| formula | symmetry | system | theory | result | lab value |
|---|---|---|---|---|---|
| CoAs (cobalt arsenide) | Pnma | - | SevenNet-l3i5 (machine-learned potential) | arithmetic mean of the Voigt and Reuss shear moduli 49.67 GPa; E_VRH 134.6 GPa; Poisson's ratio (Hill) 0.355; isotropic aggregate VP 5.168 km/s; transverse sound velocity vt of the polycrystalline aggregate 2.451 km/s; Debye temperature ΘD from the average sound velocity 345.3 K | Debye temperature = 397 K (orthorhombic MnP-type, single crystal, calorimetric, heat capacity) |
| Ga2PAs | P3m1 | at the lattice parameters of In2PAs | PET-OMat-S+D3(BJ) (machine-learned potential) | arithmetic mean of the Voigt and Reuss shear moduli 32.45 GPa; E_VRH 62.24 GPa; elastic stiffness c11 64.13 GPa; elastic stiffness c12 -0.35 GPa; elastic stiffness c13 -6.79 GPa; elastic stiffness c33 72.25 GPa | - |
| AgCu3Ni2Sn2 | Pmm2 | - | PET-OMat-S (machine-learned potential) | arithmetic mean of the Voigt and Reuss shear moduli 31.01 GPa; E_VRH 85.42 GPa; Poisson's ratio (Hill) 0.377; isotropic aggregate VP 4.126 km/s; transverse sound velocity vt of the polycrystalline aggregate 1.832 km/s; Debye temperature ΘD from the average sound velocity 251.4 K | - |
| SnSiO4 | Cmmm | - | DFT (LDA) | arithmetic mean of the Voigt and Reuss shear moduli 133.7 GPa; E_VRH 342.7 GPa; Poisson's ratio (Hill) 0.282; isotropic aggregate VP 8.592 km/s; transverse sound velocity vt of the polycrystalline aggregate 4.736 km/s | - |